Computed values

We ran rev-vdW-DF2 on Ti2Hf2CN (No. 6) and found that its DOS within ~0.2 eV of EF is 0.557 states/eV per atom.

When zinc-blende ZnSe (F-43m) is calculated with PBEsol+U, the mean atomic volume is 21.6 Å^3/atom. As measured, it has a volume of 22.76 Å³/atom (diffraction).

When SnZrPb2O6 (No. 25) (ε_biax = +2.4% in the (010) plane) is calculated with PBEsol (remark: doubtful), the strain energy is 11.56 meV atom⁻¹.

We ran SevenNet-l3i5 (machine-learned potential) on ordered Mg0.5Zn0.5O (No. 31) and found that its heat of formation is -2.02 eV atom⁻¹.

When Ni (Fm-3m) is calculated with r2SCAN+rVV10 (remark: doubtful: the average over energy may be far from the value at the Fermi level itself, and can even change the other way), the DOS within ~0.4 eV of EF is 1.863 states/eV per atom.

We ran PBE on PbZnSe2 (R-3m) and found that its computed bandgap energy is 0.00 eV.

We ran PBE on fcc Cu (+3% biaxial strain parallel to (110), zero out-of-plane strain) and found that its DOS within ~0.2 eV of EF is 0.315 states/eV per atom, its average Fermi velocity is 10.76 10⁵ m/s and its half-trace of the in-plane stress tensor (compression negative) is 7.954 GPa.

We ran MACE-MPA-0 (machine-learned potential) on TaPb2ScO6 (No. 25) (uniaxial strain ∥ [001]: +1%) and found that its mean atomic volume is 14.3 Å^3/atom.

We ran HSE06@PBE on Y8O8STe3 (No. 123) and found that its computed lowest direct band-gap energy E_dir is 2.531 eV.

We ran PBE+D3(BJ) on InBiSb2Te6 (No. 8) (uniaxial strain ∥ [010]: +1%) and found that its longest Sb–X distance (X = first-shell neighbor) is 3.234 Å and its mean ε_trans is -0.355 %.

We ran PET-OMat-S (machine-learned potential) on YSc2N3 (No. 12) and found that its G_VRH is 132.6 GPa and its E_VRH is 317.5 GPa.

We ran PBEsol on LuYNi4Si4 (C2/m) (-0.75% biaxial strain in the (001) plane) and found that its DOS within ~0.2 eV of EF is 0.592 states/eV per atom, its strain energy is 1.517 meV atom⁻¹ and its half-trace of the in-plane stress tensor (compression negative) is -2.284 GPa.

We ran PET-MAD-S 1.6 (machine-learned potential) on MoWTaN3 (No. 156) and found that its mean atomic volume is 10.3 Å^3/atom.

We ran r2SCAN on MnBi2Se4 (C2/m) (-1% biaxial strain in the (001) plane) and found that its maximum local spin moment is 4.348 Bohr magnetons. When unstrained MnBi2Se4 (C2/m) is measured, the ordered moment is 3.45 μB (single crystal, for Mn, 4.2 K, single-crystal neutron diffraction).

When GaBAsSb (No. 25) is calculated with r2SCAN+rVV10, the DOS within ~0.2 eV of EF is 0.029 states/eV per atom.

When calcite-type VBO3 is calculated with PET-OMat-S (machine-learned potential), the mean atomic volume is 9.4 Å^3/atom. Measurements on it find a volume of 8.64 Å³/atom (diffraction).

We ran r2SCAN on cubic NbSrO3 (remark: doubtful: it includes the strain energy of another functional's geometry) and found that its heat of formation is -3.14 eV atom⁻¹.

When Sn3Si4Ge7 (R3m) (+0.5% biaxial strain in the (0001) plane) is calculated with CHGNet 0.3.0 (machine-learned potential) (remark: doubtful: it relaxed to a cell whose proportions differ from the given one's by over 8%), the mean atomic volume is 25.1 Å^3/atom.

We ran rSCAN on NbCrC2 (No. 166) and found that its magnetization M is 0.55 Bohr magnetons per atom.

When Cs2Pb2Cl5Br (Cmmm) is calculated with PET-OMat-S (machine-learned potential), the B0 is 21 GPa.

We ran PBE+D3(BJ) on GaInSeTe (No. 160) (ε_biax = +1.2% in the (0001) plane) and found that its cell parameter a is 4.108 Å, its c-axis lattice parameter is 24.64 Å, its calculated density is 5.411 g/cm³, its mean nearest-neighbour distance is 2.655 Å, its minimum first-shell coordination distance d_min of Ga is 2.624 Å and its longest Ga–X distance (X = first-shell neighbor) is 2.689 Å.

When anatase (TiO2) (ε_biax = -3% in the (001) plane) is calculated with PBE, the minimum optical phonon frequency ω_min at the Γ point (imaginary modes negative) is 142.3 cm^-1, the average high-frequency dielectric constant is 6.522, the isotropically averaged refractive index n(λ → ∞) is 2.554 and the Δn (ne − no) is -0.134. Experimentally, unstrained TiO2 (anatase, I41/amd) has an electronic permittivity of 6.25 (single crystal, from square of refractive index), a refractive index of 2.524 (at 589 nm, mean of principal indices) and a size of the birefringence of 0.073 (at 589 nm, uniaxial negative).

When ReScSr2O6 (No. 225) (ε_biax = +1.5% in the (001) plane) is calculated with PBEsol, the calculated density is 6.440 g/cm³, the mean nearest-neighbour distance is 2.128 Å, the minimum first-shell coordination distance d_min of O is 1.921 Å, the longest O–X distance (X = first-shell neighbor) is 2.091 Å and the lattice strain perpendicular to the (001) planes is -0.717 %.

We ran LDA on Re3Co5 (Pmm2) (on the lattice of Re3Ru5) and found that its computed bandgap energy is 0.00 eV.

We ran rev-vdW-DF2 on ScHO2 (Cmc21) and found that its mean atomic volume is 10.6 Å^3/atom.

We ran r2SCAN on Si2N2O (No. 36) (ε_biax = -1% in the (010) plane) and found that its strain energy is 2.640 meV atom⁻¹ and its half-trace of the in-plane stress tensor (compression negative) is -3.560 GPa.

We ran PBEsol on filled skutterudite Fe4LaP12 (ε_biax = -1% in the (001) plane) and found that its calculated density is 5.333 g/cm³, its mean nearest-neighbour distance is 2.253 Å, its minimum first-shell coordination distance d_min of Fe is 2.205 Å, its longest Fe–X distance (X = first-shell neighbor) is 2.222 Å and its lattice strain perpendicular to the (001) planes is 0.467 %. Experimentally, unstrained Fe4LaP12 (Im-3) has a density of 5.08 g/cm³ (X-ray density, X-ray diffraction).

When HfZrNb2O8 (P-4m2) (-2% biaxial strain in the (001) plane) is calculated with PET-MAD-S 1.6 (machine-learned potential), the mean atomic volume is 10.5 Å^3/atom.

When Ge2SiN4 (No. 122) is calculated with HSE06@PBE, the computed bandgap energy is 4.14 eV.

When V2Hf2CN3 (No. 12) (ε_biax = +3% in the (100) plane) is calculated with MACE-MPA-0 (machine-learned potential), the mean atomic volume is 11.0 Å^3/atom.

We ran PBE on CuNi4GaSe8 (F-43m) (+0.75% biaxial strain in the (110) plane) and found that its computed bandgap energy is 0.00 eV.

We ran SCAN on tungstenite (WS2) (No. 194) and found that its computed lowest direct band-gap energy E_dir is 1.844 eV. In the lab, it shows a smallest direct gap of 1.97 eV (roughly, as the A exciton's energy, at an unstated temperature, by spectroscopic ellipsometry, on exfoliated multilayer flakes).